HSE06 run on Ge5Si11 (P1) finished: computed smallest valence-to-conduction band separation at the same k-point = 1.41 eV
HSE06 run on disodium tin trioxide (Na2SnO3) (C2/m) finished: computed smallest valence-to-conduction band separation at the same k-point = 4.51 eV, computed band gap with SOC = 4.41 eV, crystallographic density D_x = 4.88 g cm⁻³, ΔE vs. competing phases = -90 meV/atom [experimental value: Na2SnO3 (C2/c): band gap 4.2 eV (powder, diffuse reflectance at room temperature)]
HSE06+D3 run on TiSnSe3 (Pnma) finished: computed smallest valence-to-conduction band separation at the same k-point = 0.38 eV, computed band gap with SOC = 0.36 eV, crystallographic density D_x = 5.89 g cm⁻³, ΔE vs. competing phases = 27 meV/atom
HSE06 run on Al2HfO5 (Cmcm) finished: computed smallest valence-to-conduction band separation at the same k-point = 6.82 eV
HSE06 run on AgHgVO4 (C2) finished: computed smallest valence-to-conduction band separation at the same k-point = 3.23 eV, computed band gap with SOC = 2.76 eV
r2SCAN+U run on AgV2O6 (P-1) finished: computed smallest valence-to-conduction band separation at the same k-point = 0.62 eV
HSE06 run on glaserite-type K3Na(SeO4)2 (P-3m1) finished: computed smallest valence-to-conduction band separation at the same k-point = 6.02 eV, computed band gap with SOC = 6.02 eV
HSE06 run on CaNb3O6 (Immm) finished: computed smallest valence-to-conduction band separation at the same k-point = 0.50 eV
HSE06 run on LiLa(CN2)2 (P2_1/m) finished: computed smallest valence-to-conduction band separation at the same k-point = 4.40 eV, computed band gap with SOC = 4.28 eV
HSE06 run on Tl2BaO2 (R-3m) finished: computed smallest valence-to-conduction band separation at the same k-point = 2.58 eV, computed band gap with SOC = 2.27 eV
r2SCAN run on Ca3In2Ge3O12 garnet finished: computed smallest valence-to-conduction band separation at the same k-point = 3.53 eV
HSE06 run on BaMgO2 (P3_121) finished: computed smallest valence-to-conduction band separation at the same k-point = 4.82 eV
HSE06 run on barium calcium tungsten oxide (Ba2CaWO6) (I4/m) finished: computed smallest valence-to-conduction band separation at the same k-point = 4.36 eV [experimental value: optical gap 3.6 eV (at room temperature, from the onset of optical absorption)]
HSE06 run on Mg2Si5N8 (Pmn21) finished: computed smallest valence-to-conduction band separation at the same k-point = 3.11 eV
r2SCAN run on SiTe (Cmc21) finished: computed smallest valence-to-conduction band separation at the same k-point = 0.70 eV
r2SCAN run on Sr2Mn3O8 (R-3m) finished: computed smallest valence-to-conduction band separation at the same k-point = 2.01 eV
HSE06 run on zinc-blende magnesium telluride finished: computed smallest valence-to-conduction band separation at the same k-point = 3.32 eV [experimental value: band gap 3.5 eV (quoted in the Experimental column of Table 1)]
HSE06 run on N-melilite (Y2Si3O3N4) finished: computed smallest valence-to-conduction band separation at the same k-point = 4.80 eV
HSE06 run on AlThSbO6 (P-31c) finished: computed smallest valence-to-conduction band separation at the same k-point = 6.20 eV, crystallographic density D_x = 7.05 g cm⁻³, ΔE vs. competing phases = 11 meV/atom
HSE06 run on Al2Te2Se (Cc) finished: computed smallest valence-to-conduction band separation at the same k-point = 2.98 eV, computed band gap with SOC = 2.77 eV
r2SCAN+rVV10 run on Cu2CdGeTe3S (Cm) finished: computed smallest valence-to-conduction band separation at the same k-point = 0.27 eV
r2SCAN+rVV10 run on rhombohedral diantimony triselenide finished: computed smallest valence-to-conduction band separation at the same k-point = 0.15 eV [experimental value: Sb2Se3 (phase not stated): smallest direct gap 1.17 eV (polycrystal, stoichiometric)]
HSE06 run on Y2ZrO5 (C2/c) finished: computed smallest valence-to-conduction band separation at the same k-point = 4.87 eV
HSE06 run on dicalcium ruthenate (Ca2RuO4) (Pbca) finished: computed smallest valence-to-conduction band separation at the same k-point = 2.08 eV
HSE06 run on pyrochlore Tb2Zr2O7 (remark: 4f levels left out) finished: computed smallest valence-to-conduction band separation at the same k-point = 4.48 eV, computed band gap with SOC = 4.43 eV
HSE06 run on Cd5OS4 (I-4m2) finished: computed smallest valence-to-conduction band separation at the same k-point = 1.77 eV, computed band gap with SOC = 1.75 eV
HSE06 run on Y3AlO6 (Cmc2_1) finished: computed smallest valence-to-conduction band separation at the same k-point = 6.24 eV, computed band gap with SOC = 6.10 eV
HSE06 run on AgZn2AlTe4 (I-42m) finished: computed smallest valence-to-conduction band separation at the same k-point = 2.08 eV, computed band gap with SOC = 1.83 eV
HSE06 run on K2Pb(SeO4)2 (R-3m) finished: computed smallest valence-to-conduction band separation at the same k-point = 5.76 eV, computed band gap with SOC = 4.95 eV
HSE06 run on ZnGa4As4S (R3m) finished: computed smallest valence-to-conduction band separation at the same k-point = 1.42 eV, computed band gap with SOC = 1.30 eV
HSE06 run on Ba2DyV3O11 (P2_1/c) (remark: 4f levels left out) finished: computed smallest valence-to-conduction band separation at the same k-point = 5.08 eV
HSE06 run on CdZn2O3 (Cmc2_1) finished: computed smallest valence-to-conduction band separation at the same k-point = 1.88 eV